With HSEsol, we obtain for Ba2Sb2Te5 in #14 (NSP calculation) a volume of 35.4 Å^3/atom. With r²SCAN+U, we obtain for V2MoO5 in #15 a bulk modulus of 204 GPa. Calculations on HfAs in #109 with a learned potential, on a structure that the potential relaxed and DFT didn't yield a volume after relaxation with a machine-learning interatomic potential instead of DFT of 19.65 Å^3/atom, an energy of formation ΔEf from a machine-learned interatomic potential at the geometry optimized with that potential rather than DFT of -1.067 eV per atom and a MLP-predicted formation energy with respect to competing phases for a structure relaxed by the MLP only, without DFT of 117 meV atom⁻¹. With r²SCAN+rVV10, we obtain for Y4C6N2(N2)3(CN2)6 in #1 a formation energy per atom of -0.52 eV per atom. Calculations on SrPb3Fe4O4(BO3)4 in #6 with r²SCAN+U+rVV10 yield a shear modulus G of 50 GPa and a Young modulus of 129 GPa. When OsTe2 (Pa-3) is measured, the volume is 21.81 Å³/atom (diffraction). With RPBE, we obtain for OsTe2 in Pa-3 (compare: structure) a RPBE equilibrium volume of 22.96 Å^3/atom and a RPBE formation energy of 0.006 eV per atom. With r2SCAN meta-GGA, we obtain for PrCoIn2 in Cmmm a volume of 23.9 Å^3/atom. Calculations on CuPt2ScO6 in #6 with r2SCAN meta-GGA yield a ρ of 8.79 g cm⁻³, an energy of cohesion of 5.07 eV per atom and a density of states at the Fermi energy of 0.152 per eV per atom. Calculations on FeCo in #194 with r2SCAN meta-GGA yield a shear modulus G of 50 GPa and a Young modulus of 139 GPa. With HSE06 hybrid DFT, we obtain for LiBC2O6 in C2 a theoretical energy band gap of 7.91 eV. With r2SCAN meta-GGA, we obtain for TaRuAs in #62 a magnetic moment per atom of 0.00 μ_B/atom. Calculations on HfFe4P2 in #136 with r2SCAN meta-GGA yield a ρ of 8.70 g cm⁻³, a formation energy ΔEcp relative to the most competing phases of 7 meV atom⁻¹, an energy of cohesion of 5.11 eV per atom and a density of states at the Fermi energy of 0.56 per eV per atom.